compound & symmetry & functional & result & lab value \\
\hline
TlCdGd & P6$_3$mc & DFT-r2SCAN & density 10.15 g/cm³; energy above competing phases -27 meV/atom; cohesive energy 2.80 eV/atom; states at Fermi level 0.14 per eV per atom & - \\
BVO & P2$_1$/m & DFT-r2SCAN & volume 15.1 Å³/atom & BiVO4 (Pbcn): volume = 13.44 Å³/atom (diffraction) \\
NbNaSe$_2$ & P6$_3$/mmc & DFT-PBE & volume 20.8 Å³/atom & volume = 20.10 Å³/atom (diffraction) \\
Sn$_3$CuBa & I4mm & DFT-PBE & formation energy -0.40 eV/atom & - \\